First-principles data

| Crystal | Space group | Case | Method | Remark | Calculated energy gap [eV] | lab value |
|---|---|---|---|---|---|---|
| InAlO3 | Pm-3m | - | HSEsol | - | 0.0 | - |
| HgZn3S3Te | Cm | -0.75% uniaxial strain along [001] | HSE06+D3(BJ)-ATM | - | 1.0 | - |
| epsilon-FeSi | - | - | DFT-LDA | doubtful: the gap is so narrow that the bands may be crossed or inverted | 0.1 | band gap = 0.06 eV (B20 cubic chiral, single crystal, electrical resistivity) |
| arsenopyrite FeAsS | - | -2.25% equibiaxial strain in (001) | DFT (PBEsol) | - | 0.8 | unstrained FeAsS (P21/c): band gap = 0.78 eV |
| cubic BaSnO3 | Pm-3m | started as Pm-3m | TASK | - | 2.3 | band gap = 3.1 eV (perovskite) |
| SiGeN2O | P21 | - | MS2 | - | 4.3 | - |
| oldhamite (CaS) | - | [001] axis strained uniaxially by +1% | GW (G₀W₀@LDA) | - | 4.3 | unstrained CaS (Fm-3m): band gap = 4.43 eV |
| ordered SnS0.5Se0.5 | - | 2D form | DFT (PBE) | - | 1.2 | - |
| CuGaSTe | I212121 | -2.4% equibiaxial strain in (010) | HSEsol | - | 1.2 | - |
| ordered Si0.5Ge2.5N4 | Pm | -1.5% equibiaxial strain in (001) | HSE06@PBE | - | 4.2 | - |
| Sc4AlInN6 | C2/m | -1% uniaxial strain along [010] | DFT (PBE) | - | 0.9 | - |
| ζ′-Au5Sn | - | [1-100] axis strained uniaxially by -4.5% | PBE+D3(BJ) | - | 0.0 | unstrained Au5Sn (R32): band gap = 0 eV (a metal, no gap) |
| AgLi7O4 | R-3m | - | PBE+D3(BJ) | - | 2.1 | - |
| ordered Mg0.8Cd0.2O | Immm | - | TPSS | - | 2.7 | - |
| t-ZrO2 | - | +1.5% equibiaxial strain in (110) | DFT-LDA | - | 3.9 | unstrained ZrO2 (tetragonal, P42/nmc): band gap = 5.8 eV |
| Pb4Ti2Sb2O13 | Imm2 | -1.5% equibiaxial strain in (100) | DFT (PBE) | - | 1.3 | - |
| Pt3SSe5 | P3m1 | [11-20] axis strained uniaxially by -1% | PBE+D3(BJ) | - | 0.0 | - |
| HfWSe2Te2 | - | 2D form | DFT-LDA | - | 0.0 | - |
| ordered NiAs0.5Sb0.5 | P-6m2 | [11-20] axis strained uniaxially by +3% | r2SCAN meta-GGA | - | 0.0 | - |
| YKO2 | P63/mmc | at 1.5 GPa | DFT (PBEsol) | - | 1.2 | - |
| Sr2NBr | R-3m | - | HSE06@PBE | - | 2.8 | - |
| ZrSiC2 | P63mc | - | r²SCAN+rVV10 | - | 1.1 | - |
| Mg6SSe5 | P3m1 | - | AM05 | - | 2.8 | - |
| In2O3 | Fdd2 | - | HSE03 | - | 1.7 | In2O3 (cubic bixbyite, Ia-3): band gap = 2.9 eV |
| beta-Co | - | at a pressure of 5 GPa | DFT (PBE) | - | 0.0 | Co (A1, Fm-3m) at ambient pressure: band gap = 0 eV (metallic, no gap) |
| hexagonal ZrP | P63/mmc | - | TPSS | - | 0.0 | - |
| ordered GaSe0.75S0.25 | R3m | +0.8% equibiaxial strain in (0001) | BLYP+D3(BJ) | - | 0.4 | - |
| GeSi3O8 | C2 | +0.8% biaxial strain in the (001) plane | HSE06@PBE | - | 6.7 | - |
| HfW2TiO8 | Cmm2 | +1.5% equibiaxial strain in (001) | DFT (PBE) | - | 0.0 | - |
| Rb2SnBr6 | Fm-3m | on the lattice of Rb2SnI6 | DFT-LDA | - | 1.5 | - |
| wurtzite GaP | P63mc | - | PBE+D3(BJ) | - | 1.4 | GaP (wurtzite, P63mc): band gap = 2.13 eV (nanostructure, 4 K) |
| ordered PdSe0.5Te0.5 | P-6m2 | +2% equibiaxial strain in (0001) | DFT (PBE) | - | 0.0 | - |